compound; space group; system; functional; remark; result; experimental value
SnGeSSe; P21/m; -; rev-vdW-DF2; -; "lattice parameter a 4.303 Å; b-axis length 3.981 Å; lattice constant c 11.30 Å; mass per unit volume 5.190 g/cm3; mean nearest-neighbour distance 2.561 Å; conventional unit cell angle β 91.21 degrees"; -
cubic Ag2O; Pn-3m; (111) surface, 10.9 Å film; DFT-PBEsol; -; "mean nearest-neighbour distance 2.041 Å; film thickness measured between the outermost atomic centers 9.500 Å; minimum distance between any two atoms 2.013 Å"; -
hafnium titanium niobium nitride (HfTiNbN3); Imm2; (010) slab, 6.5 Å film; MACE-MPA-0 (machine-learned potential); -; surface formation energy 1.27 J m-2; -
Mg2Hg2S3Se; R3m; -; PBE+D3(BJ); doubtful: it includes the strain energy of another functional's geometry; formation enthalpy -0.77 eV atom⁻¹; -
antiperovskite Y3TlC; -; neutral yttrium on the thallium site (Y(Tl)), 40-atom cell, from the pure elements; SevenNet-0+D3(BJ) (machine-learned potential); -; defect formation energy 1.83 eV; -
A15 Nb3Ga; -; hafnium atom occupying a niobium lattice site (Hf(Nb)), 1 in 24; DFT-PBE; -; "lattice parameter a 5.188 Å; ⟨dNN⟩ (dopant site, 14-fold coordination) 3.044 Å; per-atom volume change ΔV/V0 0.717 %"; -
Co; Fm-3m; -; DFT-PBEsol; -; "density of states within about 0.4 eV of the Fermi energy 1.143 states/eV per atom; degree of spin polarisation around EF -60.83 %; largest local spin magnetic moment μ_spin 1.604 μB"; Co (cubic close-packed (fcc), nanocrystalline, Fm-3m): ordered moment 1.8 μB (film, 21.6 nm, for Co, 300 K, SQUID magnetometry)
Ag8O3F; P-3m1; -; SevenNet-l3i5 (machine-learned potential); -; θD^el 240.8 K; -